First-principles data

Within PBEsol, V3B4 (Immm, no. 71) (uniaxial strain ∥ [001]: +3%) is found to have a density of states within about 0.2 eV of the Fermi energy of 0.417 states/eV per atom, an energy relative to the unstrained structure of 13.91 meV atom⁻¹ and a uniaxial stress (tension positive) of 17.28 GPa.
Within PBEsol, VHf2ScC4 (P2/m, no. 10) (biaxially strained by -4.5% in the (010) plane) is found to have a density of states within about 0.2 eV of the Fermi energy of 0.198 states/eV per atom, an energy relative to the unstrained structure of 83.92 meV atom⁻¹ and an average in-plane normal stress (+ tensile, − compressive) of -28.06 GPa.
Within r2SCAN, Hf4FeCuP2 (Pm) (+1% uniaxial strain along [001]) is found to have a density of states within about 0.2 eV of the Fermi energy of 0.566 states/eV per atom, an energy relative to the unstrained structure of 0.898 meV atom⁻¹ and a uniaxial stress (tension positive) of 1.909 GPa.
Co2Sc4Li (R-3m, no. 166) (at the lattice parameters of LiSc4Ir2) was studied in HSE06, where its density of states within about 0.2 eV of the Fermi energy equals 0.694 states/eV per atom.
Within rev-vdW-DF2, O (I4/mmm, no. 139) (under 6 GPa pressure) is found to have a density of states within about 0.2 eV of the Fermi energy of 0.365 states/eV per atom and a mean Fermi speed of 5.840 10⁵ m/s.
Within r2SCAN, Pt4Rh3 (Immm, no. 71) (under 2 GPa pressure) is found to have a density of states within about 0.2 eV of the Fermi energy of 1.708 states/eV per atom.
La2ZnMgGe2 (Immm, no. 71) was studied in PBEsol, where its density of states within about 0.2 eV of the Fermi energy equals 0.552 states/eV per atom, its isotropic shear modulus μ (Hill approximation) equals 39.26 GPa, its aggregate Young's modulus Y (VRH) equals 97.09 GPa, its ν (Hill average) equals 0.236, its polycrystalline longitudinal sound velocity equals 4.318 km s⁻¹ and its transverse acoustic velocity v_T in polycrystalline form equals 2.537 km s⁻¹.
Within vdW-DF-cx, Pt2FeMn3 (P4/mmm, no. 123) is found to have a density of states within about 0.2 eV of the Fermi energy of 0.798 states/eV per atom, a spin polarisation of the electronic states near the Fermi level of 34.07 % and a highest spin magnetic moment among all atomic sites of 3.746 Bohr magnetons.
Ga4InP2Sb3 (Imm2, no. 44) was studied in revTPSS, where its density of states within about 0.2 eV of the Fermi energy equals 0.022 states/eV per atom.
Within r2SCAN-L, Al3Ru2 (I4/mmm, no. 139) (uniaxial strain ∥ [100]: +1.5%, transverse dimensions constant) (remark: doubtful: the average over energy may be far from the value at the Fermi level itself, and can even change the other way) is found to have a density of states within about 0.2 eV of the Fermi energy of 0.251 states/eV per atom.
Within WC, Al3Ga2NiSc3 (P-62m, no. 189) is found to have a density of states within about 0.2 eV of the Fermi energy of 0.309 states/eV per atom.
TiRh2Al5 (Cm) (+1.6% uniaxial strain along [001]) was studied in LDA, where its density of states within about 0.2 eV of the Fermi energy equals 0.543 states/eV per atom.
AlCaGe (P-6m2, no. 187) (at the lattice parameters of BaAlGe) was studied in r2SCAN, where its density of states within about 0.2 eV of the Fermi energy equals 0.431 states/eV per atom and its mean Fermi speed equals 6.354 10⁵ m/s.
GaRe2C (C2/m, no. 12) was studied in LDA, where its density of states within about 0.2 eV of the Fermi energy equals 0.545 states/eV per atom.
Ga2CoRh4Mg (P4/mmm, no. 123) (under +2.4% shear between [001] and [110]) was studied in LDA, where its density of states within about 0.2 eV of the Fermi energy equals 0.807 states/eV per atom, its spin polarisation of the electronic states near the Fermi level equals -53.73 %, its highest spin magnetic moment among all atomic sites equals 1.923 Bohr magnetons, its energy relative to the unstrained structure equals 2.845 meV atom⁻¹ and its tangential stress equals 2.920 GPa.
Al2CuNi3 (P3m1, no. 156) (biaxially strained by -2.4% in the (11-20) plane) was studied in LDA, where its density of states within about 0.2 eV of the Fermi energy equals 0.616 states/eV per atom, its energy relative to the unstrained structure equals 13.03 meV atom⁻¹ and its average in-plane normal stress (+ tensile, − compressive) equals -7.702 GPa.
Within PBEsol, AlB2-type VB2 (P6/mmm, no. 191) is found to have a density of states within about 0.2 eV of the Fermi energy of 0.394 states/eV per atom and a mean Fermi speed of 5.022 10⁵ m/s.
Sc4Li3Zn (P4/mmm) (on the lattice of Sc4Pd3Zn) was studied in r2SCAN, where its density of states within about 0.2 eV of the Fermi energy equals 1.087 states/eV per atom.
Y4SnSbS2 (P2/m) (-2.4% biaxial strain in the (010) plane, other dimensions held) was studied in HSE06, where its density of states within about 0.2 eV of the Fermi energy equals 0.261 states/eV per atom, its energy relative to the unstrained structure equals 16.29 meV atom⁻¹ and its average in-plane normal stress (+ tensile, − compressive) equals -4.555 GPa.
Within MS-B86bl, Nb2PdTe6 (C2/m, no. 12) is found to have a density of states within about 0.2 eV of the Fermi energy of 0.286 states/eV per atom.
L12 Mn3Ge (Pm-3m) (-0.8% biaxial strain in the (111) plane) was studied in GAM, where its density of states within about 0.2 eV of the Fermi energy equals 1.224 states/eV per atom, its mean Fermi speed equals 2.573 10⁵ m/s, its spin polarisation of the electronic states near the Fermi level equals -50.27 %, its highest spin magnetic moment among all atomic sites equals 3.549 Bohr magnetons, its energy relative to the unstrained structure equals 1.361 meV atom⁻¹ and its average in-plane normal stress (+ tensile, − compressive) equals -1.011 GPa. Measurements on unstrained Mn3Ge (Pm-3m) find an ordered moment of 0.87 μB (powder, for Mn, saturation magnetisation per Mn).
Within SCAN, AgCO3 (R-3c, no. 167) is found to have a density of states within about 0.2 eV of the Fermi energy of 0.497 states/eV per atom.
Within PBEsol, IrCo4Al5 (P4/mmm) is found to have a density of states within about 0.2 eV of the Fermi energy of 0.439 states/eV per atom, an isotropic shear modulus μ (Hill approximation) of 121.0 GPa, an aggregate Young's modulus Y (VRH) of 303.1 GPa, a second-order elastic constant C11 of 318.7 GPa, a second-order elastic constant C12 of 158.8 GPa and a second-order elastic constant C13 of 134.5 GPa.
Within PBEsol, CoFe2Cu3 (Pm, no. 6) (under 4 GPa pressure) is found to have a density of states within about 0.2 eV of the Fermi energy of 0.833 states/eV per atom, a spin polarisation of the electronic states near the Fermi level of -51.04 % and a highest spin magnetic moment among all atomic sites of 2.363 Bohr magnetons.
Within PBEsol, Nd2FeCoO6 (P4/mmm) is found to have a density of states within about 0.2 eV of the Fermi energy of 2.031 states/eV per atom, a spin polarisation of the electronic states near the Fermi level of 55.75 % and a highest spin magnetic moment among all atomic sites of 2.943 Bohr magnetons.
Within HSE03, SnZr4C2Se (P-6m2, no. 187) (biaxially strained by -1.5% in the (0001) plane) is found to have a density of states within about 0.2 eV of the Fermi energy of 0.322 states/eV per atom.
Within PBEsol, Ta4Nb4Mo (I4/mmm) is found to have a density of states within about 0.2 eV of the Fermi energy of 1.183 states/eV per atom.
FeHfSb (P6_3mc, no. 186) was studied in PBEsol, where its density of states within about 0.2 eV of the Fermi energy equals 0.707 states/eV per atom, its spin polarisation of the electronic states near the Fermi level equals -76.64 %, its highest spin magnetic moment among all atomic sites equals 0.961 Bohr magnetons, its MCA energy (positive for easy-axis anisotropy) equals -0.042 meV atom⁻¹, its K_u equals -0.391 MJ/m³ and its atomic orbital magnetic moment (most magnetic element) equals 0.047 Bohr magnetons.
HfMnCoPt (Pmmm) was studied in GAM, where its density of states within about 0.2 eV of the Fermi energy equals 0.468 states/eV per atom, its mean Fermi speed equals 3.920 10⁵ m/s, its spin polarisation of the electronic states near the Fermi level equals -88.81 %, its highest spin magnetic moment among all atomic sites equals 3.426 Bohr magnetons, its MCA energy (positive for easy-axis anisotropy) equals 0.164 meV atom⁻¹ and its K_u equals 1.838 MJ/m³.
Ti2TaSe4Te2 (P3m1, no. 156) (at the lattice parameters of TaMo2Se4Te2) was studied in rev-vdW-DF2, where its density of states within about 0.2 eV of the Fermi energy equals 0.720 states/eV per atom.
BiAlSe (Cmc2_1, no. 36) was studied in HSE06, where its density of states within about 0.2 eV of the Fermi energy equals 0.154 states/eV per atom.
Sn2PdSc (P4/nmm, no. 129) was studied in r2SCAN, where its density of states within about 0.2 eV of the Fermi energy equals 0.516 states/eV per atom.